First-principles data

Formula	Space group	System	Theory	Calculated band gap [eV]	lab value
GaCuNaBO4	I-4	-	PBEsol+D3(BJ)	0.4	-
CdI2-type SiS2	P-3m1	+1% [11-20] uniaxial strain	HSE06+D3	2.2	-
TiZn2Si	P4/mmm	-1% biaxial strain in the (001) plane	HSEsol	0.0	-
GeSe	R-3m	-	HSEsol+SOC	0.2	GeSe (orthorhombic, Pnma): band gap = 1.14 eV (single crystal)
SnZrRaBaO6	F-43m	-	DFT (PBEsol)	4.0	-
Cu3Pd2NiP6	R-3	-	hybrid DFT (HSE06)	0.0	-
TaSnVS6	P3m1	-	PBEsol+DMFT	0.0	-
K6F4BrCl	C2/m	-	DFT (r2SCAN)	5.5	-
Ti3Ni2PdGe3	Amm2	-	DFT (r2SCAN)	0.0	-
ordered Ga0.5Al0.5N	R3m	at a pressure of 6 GPa	evGW0@r2SCAN	4.7	-
PbCaSr2Te4	P2/m	+1% [001] uniaxial strain	RS-DDH	2.9	-
CuPtTe4	P2/m	-	hybrid DFT (HSE06)	0.0	-
ordered Zr0.5Ti0.5Te2	P2/m	-	HSE06+D3(BJ)	0.0	-
Pd2La2Ge	Immm	-	hybrid DFT (HSE06)	0.0	-
LaLu3O6	R3	on the lattice of LaY3O6	hybrid DFT (HSE06)	5.5	-
monoclinic Cu2SiS3	Cc	+3% biaxial strain in the (001) plane, other dimensions held	DFT (r2SCAN)	1.4	unstrained Cu2SiS3 (Cc): band gap = 2.56 eV (powder)
SnNiCu2O4	P2/m	-	revPBE0	2.7	-
MgGa2GeN4	I-42m	-0.5% uniaxial strain along [001]	PBEsol+D3(BJ)	2.2	-
Mg6GeO8	Fm-3m	-	hybrid DFT (HSE06)	6.2	-
In4AuPd2	C2/m	strained +3% in shear between [010] and [001]	mBEEF	0.0	-
TiAgNaRb2Se4	C222	-	hybrid DFT (HSE06)	2.4	-
SrCo2Sn2	I4/mmm	-	DFT (r2SCAN)	0.0	-
cubic perovskite TiBaO3	-	-	DFT (r2SCAN)	2.2	band gap = 3.41 eV (thermal gap from high-temperature equilibrium conductivity (above 600 C), conductivity minimum vs PO2)
Heusler MnCo2Si	Fm-3m	+1.5% biaxial strain in the (110) plane	SCAN	0.0	unstrained MnCo2Si (full-Heusler, Fm-3m): band gap = 0 eV (metallic, no gap)
CuSeO3	P-1	on the lattice of AgSeO3	rVV10	0.1	unstrained CuSeO3 (phase not stated): band gap = 3.9 eV
InNb6Ta	Pm-3	-	hybrid DFT (HSE06)	0.0	-
In4BAs5	R3m	in the unit cell of In4BSb5	HSEsol+SOC	0.2	-
In3Pd2	P-3m1	-2.4% [0001] uniaxial strain	hybrid DFT (HSE06)	0.0	-
cubic FeLaO3	Pm-3m	-	v2-sregTM	0.0	-
Ba2PI	P-3m1	-	DFT (PBEsol)	1.3	-
HgMg4S2Se3	R3m	strained +3.6% in shear between [11-20] and [0001]	BEEF-vdW	0.9	-
InZnLaCa	Imm2	-	DFT (r2SCAN)	0.0	-